Q: What does EAM (force field) give for Ag3Al5 in Amm2?
A: The bulk modulus B0 is 102 GPa.

Q: What does DFT-PBE give for Nb3Ta in Fm-3m?
A: The bulk modulus B0 is 180 GPa.

Task: estimate the PET-OMat-S (machine-learned potential) result for InPb in Pm-3m (on the lattice of LiPb).
Answer: bulk modulus B0 121 GPa

Q: What does DFT-r2SCAN give for C3NTi4 in Pm-3m?
A: The bulk modulus B0 is 274 GPa.

Q: What does rVV10 give for CTh in Fm-3m (on the lattice of ThN)?
A: The bulk modulus B0 is 180 GPa.
Measurements on CTh (Fm-3m) find a bulk modulus of 147 GPa (for a composition of about CTh₀.₉₅, at 300 K, by x-ray diffraction under pressure, on a powder).

Task: estimate the PET-OMat-S (machine-learned potential) result for CHfMoN in P3m1.
Answer: bulk modulus B0 287 GPa

Q: What does PBE+D3(BJ) give for zinc blende SeZn in F-43m?
A: The bulk modulus B0 is 64 GPa.
Measurements on SeZn (F-43m) find a bulk modulus of 62.4 GPa.

Task: estimate the DFT-PBEsol result for HfN2Zr in P4/mmm.
Answer: bulk modulus B0 281 GPa

Q: What does DFT (LDA) give for C3Ge5 in P-43m?
A: The bulk modulus B0 is 147 GPa.

Q: What does SevenNet-l3i5 (machine-learned potential) give for O5TiW in Pmn2_1?
A: The bulk modulus B0 is 144 GPa.

Task: estimate the DFT-PBEsol result for rock salt CdS in Fm-3m.
Answer: bulk modulus B0 85 GPa
Experimentally, CdS (hexagonal, P63mc) has a bulk modulus of 59 GPa (293 K, polycrystal average from single-crystal data).

Task: estimate the PET-OMat-S (machine-learned potential) result for C2Cd2Fe3Ni3 in P4mm.
Answer: bulk modulus B0 169 GPa

Task: estimate the DFT-PBEsol result for GaAl2P2N in Imm2.
Answer: bulk modulus B0 107 GPa

Q: What does DFT-PBE give for AlAsO3 in R3m?
A: The bulk modulus B0 is 102 GPa.

Task: estimate the DFT-PBEsol result for CuO in P42/mmc.
Answer: bulk modulus B0 164 GPa

Q: What does DFT-PBEsol give for simple cubic Sn?
A: The bulk modulus B0 is 56 GPa.
In experiments on Sn (I41/amd), the bulk modulus is 58.2 GPa (cast).

Task: estimate the SevenNet-l3i5+D3(BJ) (machine-learned potential) result for AlGa2N6Y3 in Cm.
Answer: bulk modulus B0 133 GPa

Q: What does DFT-PBEsol give for F2Fe in P4_2/mnm?
A: The bulk modulus B0 is 112 GPa.
As measured, F2Fe (P42/mnm) has a bulk modulus of 103.7 GPa (298 K, from measured elastic constants).

Task: estimate the rigid-ion Morse (force field) result for Ba2O9SrTi3 in Cmmm.
Answer: bulk modulus B0 164 GPa

Q: What does GFN1-xTB (tight binding) give for Cu2ClI in P3m1?
A: The bulk modulus B0 is 53 GPa.

Q: What does MACE-MPA-0 (machine-learned potential) give for CHf4P5Zr2 in Cm?
A: The bulk modulus B0 is 138 GPa.

Q: What does DFT (LDA) give for Al2S3 in P-3m1?
A: The bulk modulus B0 is 46 GPa.

Task: estimate the PET-OMat-S (machine-learned potential) result for BSnTi2 in P6_3/mmc.
Answer: bulk modulus B0 115 GPa

Q: What does Stillinger-Weber (force field) give for Cd3HgS2Se2 in Pm?
A: The bulk modulus B0 is 58 GPa.